We ran r²SCAN on a neutral Nb vacancy (V_Nb) in Dion–Jacobson layered perovskite Nb₂BiCsO₇ (44-site supercell) and found that its total magnetic moment per cell is 3 Bohr magnetons and its largest on-site spin moment is 0.670 Bohr magnetons.
When a (100)-oriented surface of Ag₃AsSe₄ (space group No. 31) (slab thickness = 15.9 Å) is calculated with r²SCAN, the E_surf is 0.28 J/m^2.
When LaY₃Sb₃Bi (space group No. 71) is calculated with HSE06 (remark: doubtful: it includes the strain energy of another functional's geometry), the E_mix (ref. La₄Sb₃Bi and Y₄Sb₃Bi, both I4/mmm) is 22.51 meV atom⁻¹.
When neutral N on the Ge site (N_Ge) in Ti₅Ge₃N (space group No. 193) (36-atom simulation cell, with respect to the elemental phases) is calculated with HSE06 (remark: doubtful: it includes the strain energy of another functional's geometry), the defect formation enthalpy ΔHf is 1.73 eV.
We ran r²SCAN+rVV10 on a (101̄0)-oriented surface of Bi₂In₆Ni (space group No. 189) (slab thickness = 13.8 Å) and found that its E_surf is 0.50 J/m^2.
When Ru substituting for V in zircon-type LuVO4 (space group I41/amd) (1 in 6) is calculated with r²SCAN, the substitution energy E_sub is 7.50 eV.
We ran r²SCAN on Cd₃SSe₂ (space group No. 186) and found that its theoretical electronic band gap is 1.16 eV.
We ran r²SCAN on PtIrBaO₆ (space group No. 149) and found that its formation energy per atom is -1.31 eV/atom.
When a (112̄0)-oriented surface of RbCsHCl (space group No. 160) (slab thickness = 6.8 Å) is calculated with HSE12s, the theoretical minimum vertical band gap is 3.318 eV.
We ran MACE-MPA-0 (machine-learned potential) on a (010)-oriented surface of Na₂CN₂ (space group No. 12) (slab thickness = 4.9 Å) and found that its E_surf is 0.40 J/m^2.
When a (100)-oriented surface of CuAgF₃ (space group No. 62) (slab thickness = 5.5 Å) is calculated with r²SCAN (remark: doubtful), the EA is 5.85 eV.
When a neutral Al vacancy (V_Al) (site 2 of 2) in Al₂GaN₃ (space group No. 157) (36-site supercell) is calculated with Hartree-Fock (remark: doubtful), the theoretical largest energy gap near the Fermi level is 8.198 eV. Experiment gives Al2GaN3 (alloy, P63mc) a band gap of 4.87 eV (film, optical transmittance and reflectance).
We ran HSE06 on a neutral Ti vacancy (V_Ti) (site 3 of 4) in Ti₅HfC₃ (space group No. 12) (36-atom simulation cell, with respect to the elemental phases) (remark: doubtful: it includes the strain energy of another functional's geometry) and found that its defect formation enthalpy ΔHf is 5.35 eV.
We ran PBEsol on a (110)-oriented surface of V₂Mg₂O₇ (space group No. 12) (slab thickness = 15.1 Å) and found that its theoretical electronic band gap is 2.61 eV.
When a (010)-oriented surface of NiTi₂As (space group No. 11) (slab thickness = 5.4 Å) is calculated with HSE06, the theoretical electronic band gap is 0.00 eV.
We ran r²SCAN on a neutral Sr vacancy in SrCa3Pt (space group Pm-3m) (40-atom cell) and found that its mean radial displacement of the defect's first coordination shell (positive outward) is -0.051 Å and its largest displacement of a host atom is 0.051 Å.
When a Cu-on-Pd substitution (Cu_Pd) in Ni₂PdCo (space group No. 187) (1 in every 9 substituted) is calculated with r²SCAN, the a-axis lattice constant is 2.566 Å, the lattice constant c is 8.251 Å, the average nearest-neighbor distance at the 12-coordinate dopant site is 2.586 Å and the per-atom volume change ΔV/V0 is -0.945 %.
When a (110)-oriented surface of SnAu₂Mg (space group No. 225) (slab thickness = 9.5 Å) is calculated with r²SCAN, the E_surf is 0.54 J/m^2.
We ran HSE06 on GaCu₂RuSc₄ (space group No. 166) and found that its theoretical electronic band gap is 0.00 eV.
When a (110)-oriented surface of PdMn₂Hf₃ (space group No. 123) (slab thickness = 9.0 Å) is calculated with r²SCAN, the net magnetic moment μ is 0.84 μB per atom.
We ran PBEsol on a La-on-Ba substitution (La_Ba) (next to 2 Ga and 6 Pt) in GaPt₃Ba₃ (space group No. 2) (1 in every 12 substituted) and found that its substitution energy E_sub is -0.52 eV.
We ran rVV10+SOC on Re₇U₄Si₆ (space group No. 229) and found that its DOS within ~0.4 eV of EF is 0.896 states/eV per atom.
When a neutral As vacancy (V_As) (next to 2 Al and 2 In) in ordered In₀.₆Al₀.₄P₀.₄As₀.₆ (space group No. 44) (30-site supercell) is calculated with PBEsol, the theoretical largest energy gap near the Fermi level is 0.494 eV and the theoretical energy separation between the highest filled and lowest empty states is 0.000 eV.
We ran PBEsol on a (001) film of La2Rh2Zn (about 12 Å thick (on the ordered crystal's own axes), with Co for the outermost Rh) and found that its DOS within ~0.2 eV of EF is 0.673 states/eV per atom.